Calculated properties

GaLiTe2 (space group #160) by r2SCAN meta-GGA (remark: without LO-TO splitting) => maximum zone-center phonon frequency (no LO-TO splitting) 384 1/cm [measured: GaLiTe2 (I-42d): highest zone-centre phonon 340 cm⁻¹ (Raman and infrared spectra)]
CsGeI3 (space group #160), biaxial ε∥ = +1%, (11-20) plane by DFT (PBEsol) (remark: without LO-TO splitting) => maximum zone-center phonon frequency (no LO-TO splitting) 134 1/cm